{"compound": "tin(II) oxide", "space_group": "No. 189", "method": "r2SCAN", "V/N [Å³ per atom]": 16.7, "measured": "SnO (P4/nmm): volume = 18.13 Å³/atom (296 K, diffraction)"}
{"compound": "Au2 O4 P1 Tl1", "space_group": "No. 121", "method": "SevenNet-0 (machine-learned potential)", "V/N [Å³ per atom]": 15.8}
{"compound": "Ca1 N1 O2 V1", "space_group": "No. 140", "method": "GAM", "V/N [Å³ per atom]": 11.1}
{"compound": "Pd4Au5", "space_group": "C2/m", "method": "LDA", "V/N [Å³ per atom]": 15.5}
{"compound": "As5 In6 P1", "space_group": "No. 21", "system": "biaxially strained by +2% in the (100) plane", "method": "SOGGA11", "V/N [Å³ per atom]": 28.8}
{"compound": "Hf2FeCo3", "space_group": "P63/mmc", "method": "PET-OMat-S (machine-learned potential)", "V/N [Å³ per atom]": 13.6}
{"compound": "Pt3 V1", "space_group": "No. 194", "method": "r2SCAN", "V/N [Å³ per atom]": 14.7, "measured": "Pt3 V1 (Pm-3m): volume = 14.49 Å³/atom (diffraction)"}
{"compound": "Al4 As3 Ga1 N2", "space_group": "No. 119", "system": "at p = 6 GPa", "method": "r2SCAN+D3(BJ)", "V/N [Å³ per atom]": 15.8}
{"compound": "IrPtNi2Al4", "space_group": "R-3m", "method": "HSE06", "V/N [Å³ per atom]": 13.0}
{"compound": "Ba1 In8 Pd2 Rh4 Sr1", "space_group": "No. 10", "method": "HSE06", "V/N [Å³ per atom]": 22.4}
{"compound": "Cu7 V1", "space_group": "No. 225", "method": "MACE-MPA-0 (machine-learned potential)", "V/N [Å³ per atom]": 12.6}
{"compound": "Al1 Ga2 P1 Sb2", "space_group": "No. 44", "method": "PBEsol", "V/N [Å³ per atom]": 25.6}